| Compound | Space group | System | Functional | Remark | Result | lab value |
|---|---|---|---|---|---|---|
| hcp elemental silver | - | point defect Zr_{Ag}, substitution level 1/36 | MS0 | - | density of states N(E) averaged over approximately E_F ± 0.4 eV 0.338 states/eV per atom | - |
| Bi₂STeI₂ | - | neutral point defect v_{Bi} (next to 3 I, 2 S and 1 Te) in a sheet, 36-atom simulation cell, with respect to the elemental phases | r2SCAN+D4 | doubtful: it includes the strain energy of another functional's geometry | energy of formation 2.33 eV | - |
| Sc₅SbTe₄ | I4/m | neutral point defect Cᵢ, 30-atom simulation cell, with respect to the elemental phases | r²SCAN | - | energy of formation 1.58 eV | - |
| BaSr₂Pd | Cmcm | - | MACE-MPA-0 (machine-learned potential) | - | heat of formation -0.35 eV per atom | - |
| rock-salt zirconium monocarbide | Fm3̄m | point defect Mn_{Zr}, substitution level 1/16 | r²SCAN | - | cell length a 4.687 Å; ⟨d⟩ from the doped site to its 6 NNs 2.298 Å; change in cell volume per atom -1.562 % | - |
| L12 TaRh3 | Pm-3m | Pd substituting for Ta, 1 in 8 | r²SCAN | - | density of states N(E) averaged over approximately E_F ± 0.4 eV 0.760 states/eV per atom | - |
| Zr₂Pd₉Ga | P4/mmm | point defect Ta_{Zr}, substitution level 1/4 | optB88-vdW | - | density of states N(E) averaged over approximately E_F ± 0.4 eV 0.179 states/eV per atom | - |
| BaSrPtSi | R3m | - | PBEsol | - | heat of formation -0.71 eV per atom | - |
| SrPt₃P | Pm | neutral point defect v_{P}, supercell of 30 atoms | PBEsol | - | density of states N(E) averaged over approximately E_F ± 0.4 eV 0.369 states/eV per atom | - |
| SnSi₃ | Pmmn | (100) surface plane, d_slab = 6.0 Å, hydrogen termination | LDA | - | computed VBM–CBM gap 1.53 eV | - |
| Ca2ZnN2 | I4/mmm | - | HSE06@PBE | - | computed VBM–CBM gap 1.82 eV | band gap 1.6 eV (crystalline Ca2ZnN2, powder) |
| Hg₂Zn₃Te₅ | Cm | neutral point defect Hg_{Te} (site 3 of 5), supercell of 30 atoms | r²SCAN | - | mean radial displacement of the defect's first coordination shell (positive outward) 0.038 Å; max. displacement of host atoms 0.204 Å | - |